Computed values

1. GeSi3C3Sn (P3m1, #156), +1.5% (0001) biaxial strain: PET-OMAD-S (machine-learned potential) strain-induced change in total energy 4.862 meV/atom, average in-plane stress (tensile positive) 3.803 GPa
2. CaB6 (Pm-3m), on the lattice of LaB6: DFT (r2SCAN) avg. NN distance r_NN 1.875 angstrom, average nearest-neighbor distance at the 24-coordinate Ca site 3.054 angstrom
3. Li2MgPb (P63/mmc): PW91 volume 23.4 Å3/atom; vs lab value: Li2MgPb (Fm-3m): volume = 19.49 Å³/atom (diffraction)
4. Sr2CrTiO6 (Fm-3m, #225): DFT (r2SCAN) crystallographic density D_x 5.326 g cm⁻³, avg. NN distance r_NN 2.083 angstrom, cell parameter a 7.735 angstrom, average nearest-neighbor distance at the 6-coordinate Ti site 1.952 angstrom
5. L12 Pt3Sn (Pm-3m), at 8 GPa: DFT-PBE calculated band gap E_g 0.00 eV
6. TlCrTaO6 (Ima2, #46): DFT (r2SCAN) net magnetic moment μ 0.00 μB per atom
7. La2MnFeSi2 (P-4m2): DFT (LDA) net magnetic moment μ 0.26 μB per atom
8. MgHg2SeTe2 (P3m1, #156): revPBE+D3 volume 32.3 Å3/atom